DFT results

Task: estimate the r2SCANh result for monteponite (CdO).
Answer: cell length a 4.692 Å
Measurements on it find a = 4.696 Å (diffraction).

Task: estimate the vdW-DF-cx, Reuss's bound, as under hydrostatic pressure result for Cs2W3O9(TeO3) (space group P6_3, no. 173).
Answer: incompressibility 47 GPa

Task: estimate the PBE+U result for CoBr2 (space group P-3m1, no. 164).
Answer: mean atomic volume 29.8 Å^3/atom

Q: What does BLYP give for cubic spinel CdCr2O4 (remark: of the electrons alone, at long wavelengths)?
A: The refractive index n is 2.46 and the birefringence is 0.000.

Q: What does HSEsol give for Rb2CO3 (space group P2_1/c, no. 14)?
A: The calculated lowest direct bandgap is 5.16 eV.

Q: What does DFT (r2SCAN) give for cubanite (CuFe2S3) (space group Pnma, no. 62)?
A: The elastic stiffness constant C33 is 110 GPa, the elastic stiffness constant C44 is 25.9 GPa and the elastic stiffness constant C66 is 19.1 GPa.

Q: What does optB86b-vdW give for pyrite-type NiSe2 (space group Pa-3)?
A: The longitudinal elastic wave velocity is 4.76 km s⁻¹, the shear wave velocity is 2.50 km s⁻¹ and the ΘD is 323 K.
As measured, it has a Debye temperature of 297 K (calorimetric, near 0 K, from T^3 law).

Task: estimate the r2SCANh result for dwornikite (NiSO4·H2O) (remark: in its own antiferromagnetic order).
Answer: total magnetic moment per atom 0.00 Bohr magnetons per atom